Benchmark for Dy2Ti2O7 (Fd-3m)

C44
- calculated, r2SCAN: 108 GPa
- expt.: 97.38 GPa (single crystal, resonant ultrasound spectroscopy)
- expt.: 97.4 GPa (at room temperature, by resonant ultrasound spectroscopy, on a single crystal)

Density
- calculated, r2SCAN0: 7.01 g/cm³
- calculated, r2SCAN: 6.9 g/cm³
- expt.: 6870 kg/m³, or 6.87 g/cm³

C11
- calculated, r2SCAN: 369 GPa
- expt.: 346.7 GPa (single crystal, resonant ultrasound spectroscopy)
- expt.: 355 GPa (cubic pyrochlore, single crystal, 1.3 K, ultrasonic pulse-echo)

Electronic dielectric constant
- calculated, r2SCAN0: 4.67
- calculated, r2SCAN: 5.42
- calculated, HSE06: 4.9
- expt.: 5 (parameter of oscillator fit to infrared reflectivity)

C12
- calculated, r2SCAN: 128 GPa
- expt.: 122.1 GPa (single crystal, resonant ultrasound spectroscopy)

Bulk modulus
- calculated, r2SCAN: 208 GPa
- expt.: 197 GPa (single crystal, resonant ultrasound spectroscopy)